Crystal; Symmetry; System; lab value; Theory; Remark; Result
ScCu2InO4; P-3m1; -; -; LDA; -; volume 13 Å³/atom
Ir2NiCoAl4; Cmmm; -; -; LDA; -; formation energy -0.8 eV/atom
Ga3PAsSb; Cm; -; -; PBEsol; -; bulk modulus 67 GPa
rhombohedral Bi2Se3; R-3m; (0001)-plane biaxial strain: +2%; unstrained Bi2Se3 (tetradymite type, R-3m): band gap = 0.28 eV; PBE+D3(BJ); doubtful: the gap is so narrow that the bands may be crossed or inverted; calculated smallest direct gap 0.058 eV
TiSnS4; P-3m1; (0001)-plane biaxial strain: +2.4%; -; MACE-MPA-0+D3(BJ) (machine-learned potential); without LO-TO splitting; highest zone-center phonon frequency 342 cm-1
PbCdTe2; R-3m; -; -; revPBE; -; formation energy -0.4 eV/atom
Li2TaNbO6; C2/m; -; -; r2SCAN0; -; calculated smallest direct gap 6.270 eV
Pb2SnTiO6; P4/mmm; -; -; PBEsol; doubtful: it includes the strain energy of another functional's geometry; formation energy -1.9 eV/atom
MnBr2; C2/m; at a pressure of 0.5 GPa; -; rev-vdW-DF2; -; net magnetic moment 0.0 μB/atom
Mg2GeSiO6; Cc; +1.2% [010] uniaxial strain; -; PBE; -; calculated band gap 3.4 eV
AgNO3; R3m; -; -; PBE0@PBE; -; calculated smallest direct gap 4.920 eV
Cs2LiInCl6; P4/mmm; -; Cs2LiInCl6 (R-3m): volume = 28.02 Å³/atom (diffraction); revPBE+D3(BJ); -; volume 29 Å³/atom
Li4C2PN3; Amm2; +1.2% uniaxial strain along [001]; -; PBEsol; -; "energy relative to the unstrained cell 0.312 meV/atom; uniaxial stress, positive in tension 0.621 GPa"
TaNb2N3; P-3m1; -; -; AM05; -; calculated band gap 0.0 eV
TiSi5N8; I-4; -; -; LDA; -; "lattice constant a 6.521 Å; lattice constant c 6.496 Å; density 3.610 g/cm³; mean distance to the nearest neighbour 1.741 Å; shortest distance from Si to its first shell of neighbours 1.716 Å; longest distance from Si to its first shell of neighbours 1.765 Å"
Ti3W2Al11; P4mm; -; -; EAM (force field); -; lowest optical phonon at the zone centre (negative if imaginary) 46.02 cm⁻¹
TaWSe8; P422; -; -; LDA; -; calculated band gap 0.0 eV
Zr5TiN6; C2/m; -; -; PET-OMat-S (machine-learned potential); -; bulk modulus 237 GPa
FeSi-type RuSi; P213; -; band gap = 0.31 eV (activated resistivity); HSE06@PBE; doubtful: the step to a band edge, which was taken from another method's bands, may not hold here; calculated smallest direct gap 0.579 eV
wurtzite GaAs; -; -; GaAs (F-43m): volume = 22.59 Å³/atom (diffraction); r2SCAN+D3(BJ); -; volume 23 Å³/atom
ordered Si0.5Ge0.5; Amm2; (100)-plane biaxial strain: +1.2%; -; GFN1-xTB (tight binding); -; "energy relative to the unstrained cell 3.001 meV/atom; mean in-plane stress, positive in tension 1.705 GPa"
Al3Te4; Fd-3m; -; -; r2SCAN; -; volume 28 Å³/atom
GaAlPSb; P3m1; -; -; HSE06@PBE; -; calculated smallest direct gap 0.758 eV
ordered Ge0.125Si0.875C; P3m1; -; -; PBEsol; -; formation energy -0.2 eV/atom
Hf8C3N3; Cm; ordered, space group Cm, 50% unlike pairs; -; r2SCAN; -; "density of states within about 0.4 eV of the Fermi level 0.421 states/eV per atom; energy relative to the C2/m order with 33% unlike pairs -8.936 meV/atom"
CrMoN2; R-3m; on the lattice of TiMoN2; -; PBE; -; "mean distance to the nearest neighbour 2.118 Å; mean distance from the Cr site to its 6 nearest neighbours 2.090 Å"
Cu; -; -; volume = 11.50 Å³/atom (diffraction); WC; -; volume 11 Å³/atom
NbWSi4; F222; -; -; LDA; -; density of states within about 0.2 eV of the Fermi level 0.441 states/eV per atom
Ag2PbO2; C2/c; (001)-plane biaxial strain: -4.5%; -; CHGNet 0.3.0 (machine-learned potential); -; "energy relative to the unstrained cell 5.843 meV/atom; mean in-plane stress, positive in tension -1.174 GPa"
reidite (ZrSiO4); -; -; ZrSiO4 (phase not stated): band gap = 6.5 eV (approximate); mBJ; -; calculated band gap 5.2 eV
Y2TaNbO8; C222; +1.2% uniaxial strain along [001]; -; PBE; -; "energy relative to the unstrained cell 0.716 meV/atom; uniaxial stress, positive in tension 1.345 GPa"
chalcopyrite CuGaSe2; I-42d; at a pressure of 3 GPa; CuGaSe2 (I-42d) at ambient pressure: band gap = 1.63 eV; HSE06; -; calculated smallest direct gap 1.340 eV